SrZrSb (P4/nmm) | r²SCAN+rVV10 (remark: the magnetic order is undecided) | largest atomic moment: 0.12 μB | magnetisation: 0.00 T | size of the spin polarisation at Fermi level: 0.00 % | lead of parallel spins over the best other order: -1 meV per magnetic atom
Ni24Zn8N7 (Pm-3m) | DFT (r2SCAN) (remark: the magnetic order is undecided) | largest atomic moment: 0.24 μB | magnetisation: 0.12 T | size of the spin polarisation at Fermi level: 57 % | lead of parallel spins over the best other order: 2 meV per magnetic atom
Mn9Al (P4/nmm) | DFT (r2SCAN) | largest atomic moment: 3.86 μB | magnetisation: 0.00 T | size of the spin polarisation at Fermi level: 0.00 %
Fe26Pt3 (R-3m) | DFT (r2SCAN) | largest atomic moment: 3.00 μB | magnetisation: 2.39 T | size of the spin polarisation at Fermi level: 41 % | lead of parallel spins over the best other order: 50 meV per magnetic atom
RbCa2La2BiFe2TiO12 (P-1) | DFT (r2SCAN) (remark: the magnetic order is undecided) | largest atomic moment: 3.86 μB | magnetisation: 0.20 T | lead of parallel spins over the best other order: -164 meV per magnetic atom
Ni8O7 (P-3m1) | DFT (r2SCAN) | largest atomic moment: 1.57 μB | magnetisation: 0.06 T | size of the spin polarisation at Fermi level: 55 % | lead of parallel spins over the best other order: -145 meV per magnetic atom
Sr6Mn2Fe2O13 (P4/mmm) | DFT (r2SCAN) | largest atomic moment: 3.55 μB | magnetisation: 0.00 T | lead of parallel spins over the best other order: -129 meV per magnetic atom
BiFeO3 (Pcca) | hybrid DFT (HSE06) | largest atomic moment: 3.78 μB | magnetisation: 0.00 T | lead of parallel spins over the best other order: -173 meV per magnetic atom; vs experimental value: BiFeO3 (R3c): saturation magnetisation = 0.0013 T (298 K, approximate, epitaxial film of an antiferromagnet); BiFeO3 (R3c): ordered moment = 3.9 μB (for Fe, give or take 0.2, including the spin that spreads onto neighbouring oxygen, at 5 K, by inelastic neutron scattering, on a single crystal)